We ran r²SCAN on Mg4LaY [F-43m] (-4.5% biaxial strain in the (110) plane) and found that its theoretical density is 3.514 g/cc, its mean distance to the closest neighbouring atom is 3.115 angstrom, its d_min(Mg–first shell) is 2.921 angstrom, its longest Mg–neighbour distance in the first coordination sphere is 3.169 angstrom and its perpendicular strain ε⊥ along the (110) normal is 3.361 %.

When MoRhPt2Al4 [P4mm] is calculated with r²SCAN, the theoretical density is 10.16 g/cc, the mean distance to the closest neighbouring atom is 2.623 angstrom, the length of lattice vector a is 3.067 angstrom, the cell parameter along the c axis is 12.11 angstrom and the ⟨dNN⟩ (Mo site, 8-fold coordination) is 2.699 angstrom.

When Ba2HfTaO6 [P4/mmm] is calculated with r²SCAN, the theoretical density is 8.580 g/cc, the mean distance to the closest neighbouring atom is 2.219 angstrom, the length of lattice vector a is 5.846 angstrom, the cell parameter along the c axis is 4.134 angstrom and the ⟨dNN⟩ (Hf site, 6-fold coordination) is 2.092 angstrom.

When ScMoN3 [Ama2] is calculated with r²SCAN, the theoretical density is 4.643 g/cc, the mean distance to the closest neighbouring atom is 1.898 angstrom, the length of lattice vector a is 3.582 angstrom, the unit-cell edge length b is 14.38 angstrom, the cell parameter along the c axis is 5.080 angstrom and the ⟨dNN⟩ (Sc site, 6-fold coordination) is 2.261 angstrom.

When MgPbSn2S3Se [Pm] is calculated with GGA-PBEsol, the theoretical density is 5.618 g/cc, the mean distance to the closest neighbouring atom is 2.734 angstrom, the length of lattice vector a is 6.988 angstrom, the unit-cell edge length b is 4.051 angstrom, the cell parameter along the c axis is 7.092 angstrom and the lattice parameter β (conventional cell) is 108.5 deg.

When KRbAuBr3F [Pm] is calculated with r²SCAN, the theoretical density is 4.564 g/cc, the mean distance to the closest neighbouring atom is 2.538 angstrom, the length of lattice vector a is 7.145 angstrom, the unit-cell edge length b is 4.063 angstrom, the cell parameter along the c axis is 7.386 angstrom and the lattice parameter β (conventional cell) is 100.1 deg.

When Ti2Zr2BiSb [Cmcm] is calculated with r²SCAN, the theoretical density is 7.788 g/cc, the mean distance to the closest neighbouring atom is 2.846 angstrom, the length of lattice vector a is 5.847 angstrom, the unit-cell edge length b is 15.18 angstrom, the cell parameter along the c axis is 5.850 angstrom and the mean interatomic distance between bismuth and its 9 nearest neighbouring atoms is 2.991 angstrom.

We ran r²SCAN on SrZn2MgGa [I4mm] and found that its theoretical density is 4.678 g/cc, its mean distance to the closest neighbouring atom is 2.763 angstrom, its length of lattice vector a is 4.491 angstrom, its cell parameter along the c axis is 11.00 angstrom and its ⟨dNN⟩ (Mg site, 5-fold coordination) is 2.720 angstrom.

We ran GGA-PBEsol on AlNiP [P-6m2] and found that its theoretical density is 4.854 g/cc, its mean distance to the closest neighbouring atom is 2.330 angstrom, its length of lattice vector a is 3.697 angstrom, its cell parameter along the c axis is 3.371 angstrom and its ⟨dNN⟩ (Al site, 12-fold coordination) is 2.720 angstrom.

When CePdAs [P63/mmc] is calculated with GGA-PBEsol, the theoretical density is 8.662 g/cc, the mean distance to the closest neighbouring atom is 2.702 angstrom, the length of lattice vector a is 4.300 angstrom, the cell parameter along the c axis is 7.698 angstrom and the ⟨dNN⟩ (As site, 3-fold coordination) is 2.482 angstrom. In experiments on CePdAs (P63/mmc), a = 4.376, c = 7.812 Å.

We ran r2SCAN+D3(BJ) on Sr2H4Se3S [Cm] and found that its theoretical density is 3.135 g/cc, its mean distance to the closest neighbouring atom is 1.748 angstrom, its length of lattice vector a is 14.60 angstrom, its unit-cell edge length b is 4.775 angstrom, its cell parameter along the c axis is 8.258 angstrom and its lattice parameter β (conventional cell) is 124.4 deg.

We ran r²SCAN on CsLaTeSe [R3m] and found that its theoretical density is 4.950 g/cc, its mean distance to the closest neighbouring atom is 3.268 angstrom, its length of lattice vector a is 4.601 angstrom, its cell parameter along the c axis is 26.26 angstrom and its ⟨dNN⟩ (La site, 6-fold coordination) is 3.155 angstrom.

We ran r²SCAN on Nb3Co2In3 [P-62m] and found that its theoretical density is 8.912 g/cc, its mean distance to the closest neighbouring atom is 2.708 angstrom, its length of lattice vector a is 7.184 angstrom, its cell parameter along the c axis is 3.089 angstrom and its ⟨dNN⟩ (Nb site, 12-fold coordination) is 2.894 angstrom.

When Ca4Au2BiP [P2/m] is calculated with r²SCAN, the theoretical density is 6.648 g/cc, the mean distance to the closest neighbouring atom is 3.151 angstrom, the length of lattice vector a is 5.182 angstrom, the unit-cell edge length b is 5.183 angstrom, the cell parameter along the c axis is 7.386 angstrom and the lattice parameter β (conventional cell) is 90.02 deg.

We ran r²SCAN on PbGeSe2 [P4/nmm] and found that its theoretical density is 6.754 g/cc, its mean distance to the closest neighbouring atom is 2.759 angstrom, its length of lattice vector a is 4.218 angstrom, its cell parameter along the c axis is 12.10 angstrom and its ⟨dNN⟩ (Ge site, 6-fold coordination) is 2.959 angstrom.

We ran r²SCAN on hexagonal hafnium diboride and found that its theoretical density is 11.21 g/cc, its mean distance to the closest neighbouring atom is 2.044 angstrom, its length of lattice vector a is 3.136 angstrom, its cell parameter along the c axis is 3.480 angstrom and its mean interatomic distance between hafnium and its 12 nearest neighbouring atoms is 2.511 angstrom. In the lab, it shows a density of 11.2 g/cm³ (AlB2 type, X-ray density) and a = 3.139, c = 3.473 Å (AlB2 type).